Calculated properties

| Crystal | Space group | Case | Method | Remark | Result | experiment |
|---|---|---|---|---|---|---|
| TiRuIrAl | P4mm | +3.6% equibiaxial strain in (110), other strain components zero | DFT-r2SCAN | - | lowest zone-centre optic mode frequency (negative when imaginary) 116.9 1/cm | - |
| K4ZnBiAs | R3m | - | DFT-PBE | - | calculated Eg (direct) 0.526 eV | - |
| NiSc | Pm-3m | - | DFT-PBEsol | - | volume per atom 15 Å³/atom | volume 15.94 Å³/atom (diffraction) |
| Mg2PCl | P3m1 | - | DFT-PBE | - | lowest zone-centre optic mode frequency (negative when imaginary) 75.01 1/cm; orientationally averaged electronic relative permittivity εr,∞ 5.400; static refractive index n(0) averaged over directions 2.324 | - |
| MnFePtNi | Pmmm | ε_biax = +1% in the (100) plane | DFT-PBEsol | not the ground state | D(E) averaged from about 0.2 eV below to about 0.2 eV above EF 1.169 states/eV per atom; spin polarization near the Fermi level 24.11 %; max. atomic spin moment ms 2.686 μ_B; strain energy Es 1.897 meV atom⁻¹; average in-plane stress (σxx + σyy)/2 (tensile > 0) 2.443 GPa | - |
| HfGeO4 | P-4m2 | - | DFT-PBE | - | volume per atom 11 Å³/atom | HfGeO4 (I41/a): volume 10.34 Å³/atom (diffraction) |
| Ga4B2N3Sb3 | Cm | - | DFT-PBEsol | - | D(E) averaged from about 0.4 eV below to about 0.4 eV above EF 0.274 states/eV per atom | - |
| CoIr | P-3m1 | - | DFT-PBEsol | - | net magnetization 0.8 μ_B/atom | - |
| Ru4Ge3C | R3 | - | PET-OMat-S (machine-learned potential) | - | G_Hill 61.14 GPa; Hill-averaged Young's modulus 163.8 GPa; elastic modulus C11 262.0 GPa; elastic modulus C12 118.7 GPa; elastic modulus C13 115.8 GPa; elastic modulus C33 315.6 GPa | - |
| Ba2ZrTiO6 | Pmm2 | - | DFT-PBE | doubtful | harmonic average of the effective mass of holes over crystal directions 1.293 m0 | - |
| monoclinic ZrO2 | P21/c | +3% biaxial strain in the (001) plane | PET-MAD-S 1.6 (machine-learned potential) | - | volume per atom 12 Å³/atom | unstrained ZrO2 (P21/c): volume 11.72 Å³/atom (diffraction) |
| In4PAs3 | Pc | - | GFN1-xTB (tight binding) | - | volume per atom 28 Å³/atom | - |
| Mo2N | R-3m | under uniaxial strain of +1.5% in the [0001] direction | MACE-MPA-0 (machine-learned potential) | - | strain energy Es 2.178 meV atom⁻¹; uniaxial stress (tension positive) 3.951 GPa | - |
| FeSe | - | ultrathin sheet, uniaxial strain εxx = -1%, x ∥ shortest lattice vector | DFT (LDA) | doubtful; without LO-TO splitting | ω_max(Γ) 359 1/cm | - |
| Bi3SbSe3Te3 | Pm | - | PBE+rVV10L | - | electron band mass 0.11 m0 | - |
| Pd3AuBiSn | P3m1 | - | DFT-PBE | - | enthalpy of formation -0.3 eV per atom | - |